Computed values

When α-CF4 in C2/c is calculated with MACE-MPA-0+D3(BJ) (machine-learned potential), the V/N is 15.2 Å³ per atom. In the lab, it shows a volume of 13.32 Å³/atom (diffraction).
We ran DFT (PBEsol) on NbCr₃C₄ in Pm-3m, No. 221 (-3% (001) biaxial strain, out-of-plane dimension fixed) and found that its net magnetization is 0.23 μB/atom.
When CaMn₂P₂ in P-3m1, No. 164 is calculated with r2SCAN meta-GGA, the net magnetization is 1.19 μB/atom.
We ran HSE06 hybrid DFT on manganese monogermanide (MnGe) in P2₁3, No. 198 (-1.5% strain applied along the [001] axis) and found that its electronic density of states near the Fermi level (within about 0.2 eV) is 0.383 states/eV per atom, its spin polarization near the Fermi level is -12.25 % and its maximum spin magnetic moment on a single atom is 3.058 μ_B. Experiment gives unstrained MnGe (B20, P213) an ordered moment of 1.81 μB (for Mn, neutron powder diffraction).
We ran TM on KCrOsO₆ in P312, No. 149 and found that its net magnetization is 0.33 μB/atom.
When Ag4Fe2Sn2Se7S in Pm is calculated with r2SCAN+rVV10, the theoretical E_gap is 0.21 eV.
When B27-titanium monoboride ((010)-plane biaxial strain: -2.4%) is calculated with DFT (PBEsol), the V/N is 10.0 Å³ per atom. In the lab, unstrained TiB (Pnma) shows a volume of 10.67 Å³/atom (diffraction).
We ran DFT-LDA on SrReF₆ in R-3, No. 148 and found that its maximum spin magnetic moment on a single atom is 2.439 μ_B.
We ran r2SCAN+rVV10 on ZnInGaSnN4 in Pm and found that its theoretical E_gap is 0.00 eV.
When CrPt₉Cu₂ in P4/mmm, No. 123 is calculated with PBEsol+SOC, the electronic density of states near the Fermi level (within about 0.4 eV) is 1.020 states/eV per atom, the maximum spin magnetic moment on a single atom is 2.298 μ_B and the magnitude of the largest atomic orbital magnetic moment is 0.141 μ_B.
We ran mBEEF on LaRuRhPt₃ in Imma, No. 74 and found that its electronic density of states near the Fermi level (within about 0.4 eV) is 0.871 states/eV per atom.
When Ta₃Sn in Pm-3n, No. 223 (+2% (110) biaxial strain, out-of-plane dimension fixed) is calculated with CHGNet 0.3.0 (machine-learned potential), the strain energy is 17.20 meV/atom and the average in-plane stress (σxx + σyy)/2 (tensile > 0) is 6.918 GPa.
When CaPt₅ in P6/mmm, No. 191 is calculated with DFT (PBEsol), the formation energy per atom is -0.50 eV/atom.
When Ag2RuBr6 in R-3 is calculated with DFT-LDA (remark: doubtful), the formation energy per atom is -0.68 eV/atom.
We ran DFT (PBEsol) on MnFe₁₁Pt₂Pd₂ in Amm2, No. 38 ((100)-plane biaxial strain: -0.8%) and found that its electronic density of states near the Fermi level (within about 0.4 eV) is 1.125 states/eV per atom, its spin polarization near the Fermi level is -33.08 %, its maximum spin magnetic moment on a single atom is 3.188 μ_B, its strain energy is 1.024 meV/atom and its average in-plane stress (σxx + σyy)/2 (tensile > 0) is -1.749 GPa.
When ordered W₀.₅Mo₀.₅ in Cmm2, No. 35 ((001)-plane biaxial strain: +1%) is calculated with PET-OMat-S (machine-learned potential), the V/N is 16.2 Å³ per atom.
We ran r2SCAN meta-GGA on MgZn₅Se₆ in R32, No. 155 and found that its direction-averaged hole mass mh (harmonic mean) is 0.297 m0 and its median energy of optical transitions is 5.476 eV.
We ran HSE06 hybrid DFT on VTi₂Si₃C₆ in P3m1, No. 156 and found that its theoretical E_gap is 0.00 eV.
We ran PET-MAD-S 1.6 (machine-learned potential) on In4Al2Sb3As3 in P-4m2 (on the lattice of In4Ga2Sb3As3) and found that its bulk elastic modulus is 52 GPa.
When chalcopyrite CdSnP2 in I-42d (+2% biaxial strain in the (100) plane) is calculated with B3PW91, the theoretical minimum direct energy gap is 1.325 eV. In experiments on unstrained CdSnP2 (chalcopyrite, I-42d), the band gap is 1.17 eV (298 K, direct).
We ran revTPSS on Sr4Zr3O10 in I4/mmm (+2% uniaxial strain along [110], other dimensions held) and found that its theoretical E_gap is 3.25 eV.
We ran SCAN on MgAs₂O₆ in P-42₁m, No. 113 and found that its formation energy per atom is -1.67 eV/atom.
When ZnAl2S2TeSe in P1 (on the lattice of ZnGa2S2TeSe) is calculated with DFT (PBEsol), the theoretical E_gap is 2.03 eV.
When Cs3RhO4 in I4/mmm is calculated with r2SCAN meta-GGA, the unit-cell edge length a is 6.831 Å, the cell length c is 7.770 Å, the ρ_calc is 5.181 g/cc and the mean nearest-neighbour (NN) spacing is 2.320 Å.